We ran DFT-r2SCAN on ThNiCu [P6/mmm, hexagonal] and found that its enthalpy of formation is -0.28 eV atom⁻¹.
When Cs3P7 [P41, tetragonal] is calculated with DFT-HSE06, the enthalpy of formation is -0.48 eV atom⁻¹.
We ran DFT-r2SCAN on RbCr3S5 [C2/m] and found that its enthalpy of formation is -1.18 eV atom⁻¹.
We ran DFT-r2SCAN on PaGeTe [I4/mmm, tetragonal] and found that its enthalpy of formation is -0.84 eV atom⁻¹.
We ran DFT-r2SCAN on CrZnSbTe [P3m1, trigonal] and found that its enthalpy of formation is -0.17 eV atom⁻¹.
When LiClO4 [Cmcm] is calculated with rev-vdW-DF2, the enthalpy of formation is -0.63 eV atom⁻¹. When LiClO4 (Pnma) is measured, the formation enthalpy is -381 kJ/mol, or -0.6581 eV/atom (298.15 K, evaluated thermochemical table).
When BaHgTe [P4/nmm, tetragonal] is calculated with DFT-PBE, the enthalpy of formation is -1.14 eV atom⁻¹.
When Th(SO4)F2 [C2/c, monoclinic] is calculated with DFT-r2SCAN, the enthalpy of formation is -2.93 eV atom⁻¹.